Computed values

formula & symmetry & case & method & remark & result & observed \\
\hline
Mg$_{3}$CaO$_{4}$ (magnesium calcium oxide) & Pmmm, no. 47 & - & WC+SOC & - & theoretical bandgap 3.99 eV & - \\
intermetallic TiCoIrAl & Pmmm, no. 47 & - & HISS & - & theoretical bandgap 0.00 eV & - \\
intermetallic LaZn$_{3}$Al & I4mm, no. 107 & - & GAM & - & V/N 20.2 Å³/atom & - \\
Zn4SSeTe2 & Cm & -1.5% uniaxial strain along [010] & PET-OMat-S (machine-learned potential) & - & lowest optical phonon frequency at Γ (imaginary shown as negative) 38.70 cm^-1 & - \\
SrGaTaO$_{5}$ (strontium gallium tantalum oxide) & C2/c, no. 15 & - & HSE06 & - & average electron effective mass 0.72 m0 & - \\
B1 gallium mononitride & - & -3% biaxial strain in the (111) plane & GFN1-xTB (tight binding) & without LO-TO splitting & highest-frequency Γ mode without LO–TO splitting 141 cm^-1 & unstrained GaN (F-43m): highest zone-centre phonon 552 cm⁻¹ \\
Ga2AlN2As & P3m1 & at 6 GPa & r²SCAN & - & theoretical bandgap 0.00 eV & - \\
TiNi2 & Cmcm & - & MACE-MPA-0 (machine-learned potential) & - & θ$_{D}$^el 396.8 K & - \\
GaIn$_{4}$P$_{2}$Sb$_{3}$ & R3m, no. 160 & +2.4% biaxial strain in the (0001) plane & PBEsol & without LO-TO splitting & highest-frequency Γ mode without LO–TO splitting 299 cm^-1 & - \\
AsPRu & Pmn2$_{1}$, no. 31 & +1% biaxial strain in the (001) plane & PBEsol & - & V/N 15.7 Å³/atom & - \\
KAsS2 & P-3m1 & - & PBEsol & - & lowest optical phonon frequency at Γ (imaginary shown as negative) 46.02 cm^-1; one-third of the trace of the high-frequency dielectric tensor 10.15; absorption edge at α = 10 μm⁻¹ 1.894 eV; spectral reflectance at 589 nm 40.92 %; 589 nm refractive index 4.474; imaginary part of the refractive index at 589 nm 0.574 & - \\
stannite copper manganese tin selenide & - & -1% biaxial strain in the (001) plane & CHGNet 0.3.0 (machine-learned potential) & without LO-TO splitting & highest-frequency Γ mode without LO–TO splitting 186 cm^-1 & - \\
InAl$_{2}$P$_{3}$ (indium aluminum phosphide) & P3m1, no. 156 & - & PBEsol & - & V/N 22.0 Å³/atom & - \\
Bi$_{2}$Se$_{2}$Te & Immm, no. 71 & - & rev-vdW-DF2 & - & total energy with respect to the R$\bar{3}$m structure 82.69 meV atom⁻¹ & - \\
Ge$_{4}$P$_{4}$Ru & P1, no. 1 & - & r²SCAN & - & V/N 18.1 Å³/atom & - \\
Ag$_{4}$CuAu$_{3}$Sb$_{4}$ (silver copper gold antimonide) & I$\bar{4}$2m, no. 121 & - & r²SCAN & without LO-TO splitting & highest-frequency Γ mode without LO–TO splitting 155 cm^-1 & - \\
BeMg$_{4}$S$_{3}$Te$_{2}$ & R3m, no. 160 & - & PBEsol & - & θ$_{D}$^el 189.5 K & - \\
CN$_{2}$Nb$_{3}$Ru & Immm, no. 71 & - & r²SCAN & - & formation energy -0.69 eV per atom & - \\
Cs$_{2}$PbSb$_{2}$ (cesium lead antimonide) & Ibam, no. 72 & - & PET-OMat-S (machine-learned potential) & - & lowest optical phonon frequency at Γ (imaginary shown as negative) 28.30 cm^-1 & - \\
BaSn$_{3}$Te$_{4}$ (barium tin telluride) & Cmmm, no. 65 & on the lattice of BaPb3Te4 & HSE06 & - & theoretical bandgap 0.84 eV & - \\
LiZnBiF$_{6}$ (lithium zinc bismuth fluoride) & P3, no. 143 & - & r²SCAN+D3(BJ)+SOC & - & V/N 11.4 Å³/atom & - \\
Cd3ZnS2Te2 & P3m1 & at 4.5 GPa & Stillinger-Weber (force field) & without LO-TO splitting & highest-frequency Γ mode without LO–TO splitting 432 cm^-1 & - \\
intermetallic YRh$_{2}$Sn & I4/mmm, no. 139 & - & HISS & - & electronic density of states near the Fermi level (within about 0.2 eV) 0.230 states/eV per atom; avg. Fermi velocity v$_{F}$ 8.328 10⁵ m/s; G$_{H}$ 74.78 GPa; E$_{Hill}$ 193.8 GPa; elastic stiffness coefficient c$_{11}$ 234.2 GPa; elastic stiffness coefficient c$_{12}$ 119.5 GPa & - \\
intermetallic Ca$_{2}$Zn & I4/mcm, no. 140 & - & PBEsol & doubtful: the k-mesh, or the interpolation on it, may be too coarse & highest phonon frequency at q = 0 for the cell used in the calculation 175.1 cm^-1 & - \\